First-principles data

cubic aluminium antimonide by r²SCAN => atomic volume 30 A^3/atom [experiment: volume = 28.86 Å³/atom (diffraction)]
NiAs-type VP in P63/mmc by PET-OMat-S (machine-learned potential) => atomic volume 13 A^3/atom [experiment: volume = 13.62 Å³/atom (diffraction)]
monoclinic InGa₂Al₃P₆ in Cm, no. 8 by GFN1-xTB (tight binding) => atomic volume 22 A^3/atom
monoclinic Cu₃AgIn₄S₈ in C2, no. 5 by SevenNet-0+D3(BJ) (machine-learned potential) => atomic volume 22 A^3/atom
rhombohedral Pd₆TeSe₅ in R32, no. 155 by PBEsol => atomic volume 18 A^3/atom
monoclinic In₄Ga₂As₃Sb₃ in C2, no. 5 by LDA => atomic volume 29 A^3/atom
monoclinic MgZnW₂O₈ in P2, no. 3 by PBEsol => atomic volume 11 A^3/atom
tetragonal ordered AlSb₀.₅P₀.₅ in P4̄m2, no. 115 by PET-OMAD-S (machine-learned potential) => atomic volume 24 A^3/atom